| Compound | Symmetry | Case | Method | Calculated electronic band gap [eV] | experiment |
|---|---|---|---|---|---|
| ScYO3 | P3m1 | - | DFT (LDA) | 3.63 | ScYO3 (phase not stated): band gap 5.8 eV (film, co-sputtered on Ge) |
| 3C-SiC | F4̄3m | - | GW (G₀W₀@PBE) | 2.25 | band gap 2.3 eV |
| PdBi2 | P31m | - | DFT-PBE | 0.00 | PdBi2 (C2/m): band gap 0 eV (a metal, no gap) |
| monoclinic WO₃ | P2₁/c | - | HSE06@PBE | 2.95 | band gap 2.8 eV (monoclinic) |
| double perovskite Cs2AgGaBr6 | Fm-3m | - | HSEsol | 0.95 | - |
| Ba₂Ti₂N₃F₃ | Cm | +1.6% (010) biaxial strain | DFT-PBE | 0.00 | - |
| GeSiO₄ | Cmmm | shear strain of +2.25% between the [001] and [100] directions | DFT-HSE06 | 5.12 | - |
| fluorite-type HgF₂ | - | 10 GPa | PBE0@PBE | 3.74 | - |